{"compound": "TiTa2NbRu4", "space_group": "Cmmm", "system": "at 8 GPa", "method": "PET-OMAD-S (machine-learned potential)", "cell volume per atom [Å³ per atom]": 15}
{"compound": "famatinite Cu3SbS4", "system": "+3% biaxial strain in the (100) plane", "method": "r²SCAN", "cell volume per atom [Å³ per atom]": 20, "expt.": "unstrained Cu3SbS4 (I-42m): volume 19.55 Å³/atom (diffraction)"}
{"compound": "YAl2N3", "space_group": "P-3m1", "method": "PET-MAD-S 1.6 (machine-learned potential)", "cell volume per atom [Å³ per atom]": 10}
{"compound": "CaRh2P2", "space_group": "I4/mmm", "method": "PBE", "cell volume per atom [Å³ per atom]": 16}
{"compound": "Hg2Zn2S3Se", "space_group": "P3m1", "method": "PBE", "cell volume per atom [Å³ per atom]": 24}
{"compound": "SrPd2Ga2", "space_group": "I4/mmm", "method": "MS2", "cell volume per atom [Å³ per atom]": 20}
{"compound": "Ga3AlO6", "space_group": "Cm", "method": "PET-OMAD-S+D3(BJ) (machine-learned potential)", "cell volume per atom [Å³ per atom]": 10}
{"compound": "CaMnS3", "space_group": "P63mc", "method": "PBE", "cell volume per atom [Å³ per atom]": 20}
{"compound": "tungsten diarsenide", "space_group": "C2/m", "method": "PET-OMat-S (machine-learned potential)", "cell volume per atom [Å³ per atom]": 17}
{"compound": "CuSe", "space_group": "Fm-3m", "method": "PET-OMAD-S (machine-learned potential)", "cell volume per atom [Å³ per atom]": 16, "expt.": "CuSe (P63/mmc): volume 19.31 Å³/atom (diffraction)"}
{"compound": "TaNb4P5", "space_group": "P-6m2", "method": "PBEsol", "cell volume per atom [Å³ per atom]": 16}
{"compound": "Au3Cd", "space_group": "Pm-3m", "method": "PET-OMat-S (machine-learned potential)", "cell volume per atom [Å³ per atom]": 19, "expt.": "Au3Cd (P4/mmm): volume 17.46 Å³/atom (diffraction)"}